Within r2SCAN0, Sr2YbNbO6 [P21/c] (remark: in its own antiferromagnetic order) is found to have a net magnetization of 0.0 μB per atom. Ba₂V₂Te₂O₁₁ [P2₁/m] was studied in r2SCAN+D4, where its lattice parameter a equals 7.475 angstrom, its cell length b equals 7.658 angstrom, its length of lattice vector c equals 9.580 angstrom and its crystallographic angle β equals 93.78 °. magnesium aluminate spinel [Fd3̄m] was studied in rev-vdW-DF2, where its formation energy equals -3.2 eV atom⁻¹. Experimentally, it has a formation enthalpy of -2288 kJ/mol, or -3.3877 eV/atom (spinel, 298 K). orthorhombic cesium lead bromide [Pnma] was studied in r2SCAN+rVV10, Reuss's bound, as under hydrostatic pressure, where its B0 equals 18 GPa. Measurements on it find a bulk modulus of 17.5 GPa (orthorhombic perovskite, 300 K, high-pressure synchrotron powder XRD). Within revPBE, dysprosium gallium garnet (Dy₃Ga₅O₁₂) is found to have a static εr of 15. In the lab, it shows a static permittivity of 12.36 (two-terminal capacitance at 1 MHz). Ba3V2O8 [R-3m] (on the r2SCAN structure) was studied in mBJ, where its calculated direct band gap equals 4.55 eV. In the lab, Ba3V2O8 (R-3m) shows a band gap of 3.57 eV (powder, UV-vis diffuse reflectance). orthorhombic perovskite neodymium scandate was studied in PBE+D3 (remark: 4f levels left out), where its calculated direct band gap equals 4.39 eV. Experimentally, NdScO3 (Pnma) has an optical gap of 5.52 eV (extrapolated as a direct edge, at an unstated temperature, by spectroscopic ellipsometry, on a film). Within PBE0, RbAuI₃ [C2/m] is found to have a calculated direct band gap of 2.43 eV.